SrI$_2$ (space group R$\bar{3}$m) | DFT-LDA | isotropic shear modulus μ (Hill approximation): 7.20 GPa | E$_{Hill}$: 18.95 GPa | C$_{11}$: 27.13 GPa | C$_{12}$: 11.89 GPa | C$_{13}$: 13.36 GPa
cubic double perovskite Ba$_2$GdNbO$_6$ | DFT (PBEsol) | net spin moment: 0.70 μB per atom
WAu3 (space group P63/mmc) | DFT (PBEsol) | optical reflectivity at a wavelength of 589 nm: 50.02 % | n(589 nm): 3.207 | absorption index k at 589 nm: 2.823 | n(193 nm): 1.364 | absorption index k at 193 nm: 2.376
BaGa$_2$B$_2$O$_7$ (space group R32) | DFT (PBEsol) | V/N: 15.6 A^3/atom; vs measured: BaGa2B2O7 (Cmcm): volume 12.36 Å³/atom (diffraction)
BaAgSn6 (space group P4/mmm) | r2SCAN meta-GGA | theoretical bandgap energy: 0.00 eV
Ta$_2$Co$_5$NiAl$_4$ (space group I4/mmm) | HSE12s | theoretical bandgap energy: 0.00 eV
LuAgSe$_2$ (space group P$\bar{4}$2$_1$m) | PET-OMat-S+D3(BJ) (machine-learned potential) | V/N: 22.5 A^3/atom
TaIr$_2$ (space group Fd$\bar{3}$m) | MACE-MPA-0 (machine-learned potential) (remark: without LO-TO splitting) | maximum zone-center phonon frequency (no LO-TO splitting): 287 cm-1
C5H8Te3 (space group C2/c), at 2 GPa | DFT-LDA | direction-averaged hole mass m$_h$ (harmonic mean): 0.788 m₀
NbCu$_7$ (space group Fm$\bar{3}$m), biaxially strained by +1.6% in the (001) plane | DFT (PBEsol) (remark: doubtful: the cells may be in different spin or electronic states, so their differences needn't come from the stated change) | ρ$_{calc}$: 8.884 g/cm³ | lattice strain perpendicular to the (001) planes: -1.972 %
Rb$_2$MnFeC$_6$N$_6$ (space group Fm$\bar{3}$m) | optB86b-vdW+SOC | net spin moment: 0.06 μB per atom
ordered Ga$_{0.6}$Al$_{0.4}$As (space group I$\bar{4}$m2) | DFT (PBEsol) | direction-averaged hole mass m$_h$ (harmonic mean): 0.139 m₀